Computed values

Within HSE06+D3, SbSiTe3 [R-3, no. 148] is found to have a theoretical VBM–CBM gap of 0.7 eV. Experiment gives SbSiTe3 (R-3) a band gap of 0.6 eV (powder, optical absorption edge). A (100)-oriented surface of CdAs2 [I4122, no. 98] (against: TiO2) was studied in HSE06, with the vacuum from r²SCAN+rVV10, where its HSE06 ionisation potential (IP) equals 5.51 eV and its EA (HSE06) equals 4.58 eV. PtTiS4 [P-3m1, no. 164] (carriers: electrons) was studied in HSE06 with spin-orbit coupling where it matters, at 300 K, where its conduction-band DOS effective mass from HSE06 equals 3.36 m0. CsAg2PSe3S [Ama2] was studied in r2SCAN, where its net spin moment equals 0.0 μB/atom.